formula & space group & case & theory & remark & result & experiment \\
\hline
proustite (Ag$_3$AsS$_3$) & - & - & SevenNet-0 (machine-learned potential) & doubtful: it relaxed to a cell whose proportions differ from the given one's by over 8% & energy of formation -0.11 eV per atom & formation enthalpy -121.4 kJ/mol (powder, 298 K, EMF with solid electrolyte) \\
InHF$_2$ & P4/mmm, No. 123 & - & HSEsol & - & calculated band gap 2.33 eV & - \\
B2 CoFe & - & external pressure of 7.5 GPa & PBE & - & lattice constant a 2.817 Å; density 8.523 g/cm³; mean distance to the nearest neighbour 2.440 Å; mean distance from the Co site to its 8 nearest neighbours 2.440 Å & CoFe (CsCl type, Pm-3m) at ambient pressure: a = 2.857 Å; CoFe (wairauite, Pm-3m) at ambient pressure: density 8.23 g/cm³ (calculated from X-ray cell) \\
C & Fd-3m & - & CHGNet 0.3.0 (machine-learned potential) & - & shear modulus (Hill average) 245.7 GPa; Young's modulus (Hill average) 586.2 GPa; elastic constant C11 554.9 GPa; elastic constant C12 199.8 GPa; elastic constant C44 305.4 GPa; Poisson's ratio (Hill average) 0.193 & shear modulus 536 GPa (diamond, Voigt average of single-crystal constants), Young's modulus 1200 GPa (diamond, approximate value), C11 1076 GPa (diamond, single crystal, 293 K, ultrasonic), C12 125.2 GPa (cubic, 298 K), C44 576 GPa (diamond, 300 K), Poisson's ratio 0.07 (diamond, 298 K) \\
trigonal Se & - & - & r²SCAN+rVV10 & - & volume 26.8 Å³ per atom & volume 27.10 Å³/atom (diffraction) \\
InS & P-6m2, No. 187 & at the lattice parameters of InSe & r²SCAN+rVV10 & - & lowest optical phonon at the zone centre (negative if imaginary) 13.28 cm⁻¹ & - \\
In2GaSb3 & Pm & -3% uniaxial strain along [001] & PBE & - & calculated band gap 0.00 eV & - \\
B2 CoAl & Pm-3m, No. 221 & - & LDA & - & volume 10.8 Å³ per atom & - \\
KYCuO$_3$ & Imm2, No. 44 & at the lattice parameters of KScCuO$_3$ & LDA & - & density of states within about 0.2 eV of the Fermi level 0.140 states/eV per atom & - \\
TeMoO$_6$ & - & 2D slab, +3% in-plane biaxial strain & PBEsol & doubtful & shortest distance from Te to its first shell of neighbours 1.765 Å; longest distance from Te to its first shell of neighbours 2.031 Å & - \\
Mg3Hg3Zn2S8 & C2/m & - & PBE & - & volume 21.5 Å³ per atom & - \\
TiPtS$_2$Se$_2$ & P2/m, No. 10 & - & PBE+D3(BJ) & doubtful: the gap is so narrow that the bands may be crossed or inverted & calculated band gap 0.11 eV & - \\